Calculated properties

Q: What does CHGNet 0.3.0 (machine-learned potential) give for the barium lead titanium oxide BaPbTi2O6 (P4/mmm, #123)?
A: The volume is 12.8 Å³/atom.

Q: What does PBE+D3(BJ) give for PSeS (C2/m, #12)?
A: The mean distance from the P site to its first shell of neighbours is 2.725 Å.

Q: What does MACE-MPA-0 (machine-learned potential) give for Ge2ZrTiO6 (I4mm, #107) (remark: without LO-TO splitting)?
A: The highest zone-center phonon frequency is 845 cm-1.

Task: estimate the PBE result for LuZrPtAu3 (Cm) (at 16 GPa).
Answer: computed band gap 0.00 eV

Q: What does PBE give for rocksalt PbTe (Fm-3m, #225) (+0.5% strain applied along the [001] axis) (remark: without LO-TO splitting)?
A: The highest zone-center phonon frequency is 27 cm-1.
In the lab, unstrained PbTe (rocksalt, Fm-3m) shows a highest zone-centre phonon of 25.81 cm⁻¹ (single crystal, 100 K, inelastic neutron scattering).

Task: estimate the HSE06@PBE result for antiperovskite Na3OI ((001)-plane biaxial strain: -2.4%).
Answer: computed band gap 3.60 eV

Q: What does r2SCAN give for SrRuO3 (I4/mcm) (-1% biaxial strain in the (001) plane)?
A: The net magnetic moment is 0.40 μB/atom.
Experiment gives unstrained SrRuO3 (orthorhombic distorted perovskite (GdFeO3 type), Pnma) a saturation moment per atom of 0.28 μB (high-field magnetization).

Task: estimate the PBE+D3 result for a nanosheet of Ga2SeS (remark: doubtful).
Answer: electron affinity 3.99 eV

Q: What does SevenNet-0 (machine-learned potential) give for ZrW3C2 (P63/mmc)?
A: The volume is 13.9 Å³/atom.

Task: estimate the r2SCAN result for the copper cadmium zinc oxide Cu2CdZnO4 (P4/mmm, #123).
Answer: density of states within about 0.2 eV of the Fermi level 0.480 states/eV per atom

Q: What does PBE give for the cobalt platinum nickel silicide CoPt2NiSi4 (Pm, #6) ((001)-plane biaxial strain: +3%)?
A: The density of states within about 0.2 eV of the Fermi level is 0.317 states/eV per atom, the energy relative to the unstrained cell is 21.70 meV/atom and the mean in-plane stress, positive in tension is 8.012 GPa.

Q: What does PBE give for the iron arsenide FeAs (F-43m, #216)?
A: The volume is 18.3 Å³/atom.
Measurements on FeAs (Pnma) find a volume of 13.81 Å³/atom (diffraction).

Q: What does PET-OMat-S (machine-learned potential) give for Ti2GaAl intermetallic (Cmmm, #65)?
A: The bulk modulus is 109 GPa.

Q: What does PET-OMat-S (machine-learned potential) give for Al3As2Sb (P3m1, #156)?
A: The elastic constant C44 is 30.28 GPa.

Q: What does PBEsol give for the yttrium tantalum oxide YTaO4 (P-4m2, #115)?
A: The formation energy is -3.14 eV/atom.
Experimentally, YTaO4 (M' monoclinic, P2/c) has a formation enthalpy of -2067 kJ/mol (powder, 298 K, oxide melt solution calorimetry with literature oxide enthalpies).

Task: estimate the LDA result for Hf2SiO (R-3m, #166).
Answer: volume 14.5 Å³/atom